DFT results

- ZrLaSb (P4/nmm): r²SCAN calculated VBM–CBM gap 0.00 eV
- Sn<sub>2</sub>Ba (P-3m1): rev-vdW-DF2 mean atomic volume 35.4 Å³ per atom [experimental value: volume = 34.65 Å³/atom (293 K, diffraction)]
- MnNiSi2 (P21), (100) surface: RPBE hydrogen adsorption energy calculated with the RPBE functional -0.04 eV, oxygen adsorption energy calculated with the RPBE functional -0.04 eV, hydrogen adsorption energy minus oxygen adsorption energy calculated with the RPBE functional 0.00 eV
- Ag<sub>2</sub>SiP<sub>2</sub> (I-42d): HSE06 p-type Fermi surface complexity factor calculated with the HSE06 hybrid functional 1.0, hole mass m<sub>h</sub> along the lowest-mass direction with the HSE06 hybrid functional 0.17 m_0, m<sub>h</sub>* in the heaviest direction (HSE06) 0.39 m_0, HSE06 minimum direct VB1–VB2 splitting near the VBM 0.94 eV, assured N<sub>v</sub>*K* for holes (HSE06) 1.0, assured HSE06 hole DOS effective mass 0.28 m_0
- SbO(PO4) (C2/c): r²SCAN+rVV10 theoretical density 4.49 g/cm^3, formation energy ΔE<sub>cp</sub> relative to the most competing phases -106 meV per atom, E<sub>coh</sub> per atom 4.93 eV/atom
- ordered Ag<sub>2</sub>CdGe<sub>0.25</sub>Si<sub>0.75</sub>S<sub>4</sub> (I-4m2): r²SCANh mean atomic volume 22.4 Å³ per atom
- silver hexafluorosilicate (C2/m): HSE06 calculated min. direct gap 4.68 eV
- In3Se2S2 (R-3m): r²SCAN+rVV10 G 19 GPa, modulus of elasticity 50 GPa
- Cu2ZnSiTe4 (I-4): r²SCAN theoretical density 5.71 g/cm^3, E<sub>coh</sub> per atom 3.11 eV/atom [experimental value: Cu2ZnSiTe4 (stannite, I-42m): density = 5.77 g/cm³ (300 K, X-ray)]
- AgCu<sub>8</sub> (I4/mmm): r²SCAN E<sub>f</sub> 0.05 eV/atom
- InAu<sub>3</sub>Ca<sub>3</sub>(113) (Cmcm): r²SCAN work function Φ 3.49 eV
- NiTa<sub>5</sub> (C2/m): r²SCAN E<sub>f</sub> -0.02 eV/atom
- ZnZr<sub>5</sub>Sb<sub>2</sub> (I4/mcm): r²SCAN G 59 GPa, modulus of elasticity 152 GPa
- AgZn2InTe4 (I-42m): r²SCAN+rVV10 effective electron mass m<sub>n</sub>* in the direction of lowest mass 0.10 m_0, heaviest principal electron mass 0.11 m_0, vertical energy gap from the conduction band edge to the next band up 1.29 eV, minimum energy separation to the next conduction band for states near the CBM 1.19 eV, splitting between the spin-up and spin-down conduction band minima 0.00 eV, smallest principal effective mass of holes 0.46 m_0
- Ti5Pd (Cmmm): r²SCAN net magnetic moment μ 0.00 Bohr magnetons per atom
- ordered ZnTe<sub>0.25</sub>Se<sub>0.75</sub> (Pmm2): DD-RSH-CAM with spin-orbit coupling calculated DD-RSH-CAM E<sub>g</sub>(min. direct) − E<sub>g</sub>(fundamental) 0.00 eV
- monoclinic Li2ZrO3 (C2/c): HSE06 calculated min. direct gap 5.51 eV [experimental value: smallest direct gap = 5.5 eV (powder, UV-vis diffuse reflectance)]
- ZrScTlSe<sub>5</sub> (Cmcm): HSE06 with spin-orbit coupling ΔE<sub>g</sub> (smallest vertical gap minus band gap, HSE06 with SOC) 0.01 eV, decrease in the HSE06 bandgap on including SOC 0.08 eV
- CuPd<sub>2</sub>La (Pnma): r²SCAN elongation of the equilibrium morphology 1.08, equilibrium morphology flatness 1.02, fractional area of the dominant set of symmetry-equivalent faces on the Wulff polyhedron 17 %, weighted surface energy γ̄ (Wulff shape) 1.225 J/m², E<sub>form</sub> (5 nm NP) -0.466 eV/atom, Wulff shape sphericity Ψ 0.97
- NbBi<sub>24</sub>Sb<sub>7</sub>Se<sub>48</sub> (P1): r²SCAN+rVV10 E<sub>f</sub> -0.38 eV/atom
- GaPd<sub>2</sub>La(101) (Pnma): RPBE oxygen adsorption energy calculated with the RPBE functional -1.02 eV
- TaZr<sub>2</sub>C<sub>2</sub> (C2/c): r²SCAN (remark: with spin-orbit coupling) formation energy ΔE<sub>cp</sub> relative to the most competing phases 53 meV per atom
- AgSbSe (Pnma), interstitial Se: r²SCAN+rVV10, against HSE06's band edges acceptor energy level E<sub>A</sub> measured from the top of the valence band 0.50 eV, deepest defect level measured from the nearest band edge 0.11 eV
- CuLa<sub>3</sub>GeSe<sub>7</sub>(10-10) (P6<sub>3</sub>), same facet, different termination: r²SCAN+rVV10 surface energy 0.79 J/m²